DFT results

| Formula | Symmetry | Case | Theory | Result | experiment |
|---|---|---|---|---|---|
| GeHgTe4Zn | I-4, #82 | temperature: 300 | r2SCAN+rVV10 | lattice thermal conductivity κL in the c direction at 300 K from the phonon BTE with the r2SCAN functional 0.96 W/(m K) | - |
| B4BaLa2O12Th | P-1, #2 | temperature: 300 | r²SCAN | lattice thermal conductivity κL in the c direction at 300 K from the phonon BTE with the r2SCAN functional 1.13 W/(m K) | - |
| Zn3GaSbTe3 | Pmm2 | temperature: 300, grain: 50 | r2SCAN+rVV10 | lattice thermal conductivity κL in the c direction at 300 K from the phonon BTE with the r2SCAN functional 12.13 W/(m K); fraction of lattice thermal conductivity κL retained in 50 nm grains at 300 K in r2SCAN with van der Waals interactions 31 % | - |
| LiTmMgS3 | Imm2 | temperature: 300 | r2SCAN+rVV10 | lattice thermal conductivity κL in the c direction at 300 K from the phonon BTE with the r2SCAN functional 2.13 W/(m K) | - |
| AgZn2AuO4 | C2/m | temperature: 300 | r²SCAN | lattice thermal conductivity κL in the c direction at 300 K from the phonon BTE with the r2SCAN functional 9.43 W/(m K) | - |
| Be6GeO8 | P-42m, #111 | temperature: 300 | r²SCAN | lattice thermal conductivity κL in the c direction at 300 K from the phonon BTE with the r2SCAN functional 56.20 W/(m K) | - |
| Cs7LiPb8 | Pa-3 | temperature: 300 | r2SCAN+rVV10 | lattice thermal conductivity κL in the c direction at 300 K from the phonon BTE with the r2SCAN functional 0.12 W/(m K) | - |
| BiPt2SbSc2 | P-4m2, #115 | temperature: 300, grain: 50 | r²SCAN | lattice thermal conductivity κL in the c direction at 300 K from the phonon BTE with the r2SCAN functional 9.57 W/(m K); κL/κL,bulk for a grain size of 50 nm (r2SCAN, 300 K) 39 % | - |
| RhRu3Sb9Te3 | R3, #146 | temperature: 300, grain: 50 | r²SCAN | lattice thermal conductivity κL in the c direction at 300 K from the phonon BTE with the r2SCAN functional 12.27 W/(m K); κL/κL,bulk for a grain size of 50 nm (r2SCAN, 300 K) 30 % | - |
| stannous sulfide | P213, #198 | temperature: 300 | r2SCAN+rVV10 | lattice thermal conductivity κL in the c direction at 300 K from the phonon BTE with the r2SCAN functional 2.50 W/(m K) | SnS (Pnma): thermal conductivity = 2.42 W/(m K) (single crystal, 300 K, light flash and DSC) |
| In7Ir9S24 | C2/m, #12 | temperature: 300 | r2SCAN+rVV10 | lattice thermal conductivity κL in the c direction at 300 K from the phonon BTE with the r2SCAN functional 9.73 W/(m K) | - |
| As4Sn3 | P-43m, #215 | temperature: 300 | r2SCAN+rVV10 | lattice thermal conductivity κL in the c direction at 300 K from the phonon BTE with the r2SCAN functional 9.52 W/(m K); κL enhancement of the isotopically pure crystal over natural abundance at 300 K in r2SCAN with van der Waals interactions 3.9 % | - |
| KZn4ScO6 | R-3m | temperature: 300 | r²SCAN | lattice thermal conductivity κL in the c direction at 300 K from the phonon BTE with the r2SCAN functional 7.94 W/(m K) | - |
| BaCu2O4 | Cmmm, #65 | temperature: 300 | r²SCAN | lattice thermal conductivity κL in the c direction at 300 K from the phonon BTE with the r2SCAN functional 6.04 W/(m K) | - |
| BeS4Zn3 | P-43m, #215 | temperature: 300 | r²SCAN | lattice thermal conductivity κL in the c direction at 300 K from the phonon BTE with the r2SCAN functional 18.01 W/(m K); r2SCAN gain in phonon thermal conductivity at 300 K with all elements monoisotopic 7.6 % | - |
| CdGe6Te7 | R3, #146 | temperature: 300 | r2SCAN+rVV10 | lattice thermal conductivity κL in the c direction at 300 K from the phonon BTE with the r2SCAN functional 0.67 W/(m K) | - |
| KTaW2Si6N12 | P-62m | temperature: 300 | r²SCAN | lattice thermal conductivity κL in the c direction at 300 K from the phonon BTE with the r2SCAN functional 1.88 W/(m K) | - |
| CdGeN2 | Pna21 | temperature: 300 | r²SCAN | lattice thermal conductivity κL in the c direction at 300 K from the phonon BTE with the r2SCAN functional 27.38 W/(m K) | - |
| La2O7Pt2 | Fd-3m, #227 | temperature: 300 | r²SCAN | lattice thermal conductivity κL in the c direction at 300 K from the phonon BTE with the r2SCAN functional 12.39 W/(m K) | - |
| pyrochlore LHO | Fd-3m, #227 | temperature: 300 | r²SCAN | lattice thermal conductivity κL in the c direction at 300 K from the phonon BTE with the r2SCAN functional 2.95 W/(m K) | - |
| GaGeO6SiTl | I41/a, #88 | temperature: 300 | r²SCAN | lattice thermal conductivity κL in the c direction at 300 K from the phonon BTE with the r2SCAN functional 0.79 W/(m K) | - |
| GaInSe3 | P61, #169 | temperature: 300 | r2SCAN+rVV10 | lattice thermal conductivity κL in the c direction at 300 K from the phonon BTE with the r2SCAN functional 1.97 W/(m K) | - |
| ordered YW0.5Mo0.5B4 | Pmc21, #26 | temperature: 300 | r²SCAN | lattice thermal conductivity κL in the c direction at 300 K from the phonon BTE with the r2SCAN functional 34.23 W/(m K) | - |
| ZrRhAs | F-43m | temperature: 300 | r²SCAN | lattice thermal conductivity κL in the c direction at 300 K from the phonon BTE with the r2SCAN functional 23.17 W/(m K) | - |